Computed values

1. ordered Ti₀.₅Zr₀.₅O₂ (space group R3̄m), under 20 GPa pressure: PBEsol volume per atom 9.3 Å3/atom
2. ZrTiPdSi3 (space group Amm2): PBE volume per atom 16.2 Å3/atom
3. Zn₂HfSnO₆ (space group R3), -1.5% [0001] uniaxial strain, lateral dimensions fixed: PBE calculated band gap 2.58 eV
4. Cd₄As₂S (space group P3m1), (0001)-plane biaxial strain: -1%: MACE-MPA-0 (machine-learned potential) strain-induced change in total energy 1.510 meV atom⁻¹, average in-plane stress (σxx + σyy)/2 (tensile > 0) -0.805 GPa
5. Be₅Fe₂Al₄ (space group C2/m), (001)-plane biaxial strain: -2.4%: SevenNet-l3i5 (machine-learned potential) volume per atom 11.0 Å3/atom
6. SnSi₁₁ (space group Cm), under 4 GPa pressure: HSE06 (remark: doubtful: the step to a band edge, which was taken from another method's bands, may not hold here) calculated band gap 0.52 eV
7. ordered Sn₀.₂₅Ge₀.₇₅O₂ (space group Immm), +1.6% [010] uniaxial strain, lateral dimensions fixed: PBEsol ⟨dNN⟩ 1.910 Å, smallest first-neighbour distance of oxygen 1.891 Å, maximum first-shell O–neighbour separation r_max 2.039 Å
8. Nb₄VC₂N₃ (space group P6̄m2), -2.25% [112̄0] uniaxial strain, lateral dimensions fixed: PET-MAD-S 1.6 (machine-learned potential) strain-induced change in total energy 8.540 meV atom⁻¹, σ (uniaxial, tension positive) -11.69 GPa
9. MnCoNi6 (space group P4/mmm): PBE net magnetization 1.12 μB/atom
10. KLaRu₂O₆ (space group Amm2): PBEsol E_f -1.73 eV/atom
11. Ti2MoPtSi4 (space group Pm), +1% biaxial strain in the (001) plane: PBEsol volume per atom 14.5 Å3/atom
12. AlCu (space group Pmmn): PBEsol density of electronic states g(E) within roughly 0.2 eV on either side of the Fermi level 0.254 states/eV per atom, polarization-averaged intraband plasma energy 6.664 eV, direction-averaged ρλ 11.25 10⁻¹⁶ Ω m²
13. Au₂AsPO₈ (space group C2): PBEsol electron effective mass 3.05 mₑ
14. ScPb₂NbO₆ (space group Amm2): r²SCAN calculated band gap 3.22 eV [experimental value: ScPb2NbO6 (alloy, Pm-3m): band gap = 3.2 eV (optical absorption edge)]
15. WGe2 (space group I4/mmm), at 4.5 GPa: PBE (remark: without LO-TO splitting) top zone-centre optical mode 270 1/cm
16. HfZrMo₂N₄ (space group Pmm2), (001)-plane biaxial strain: -1%: r²SCAN volume per atom 10.7 Å3/atom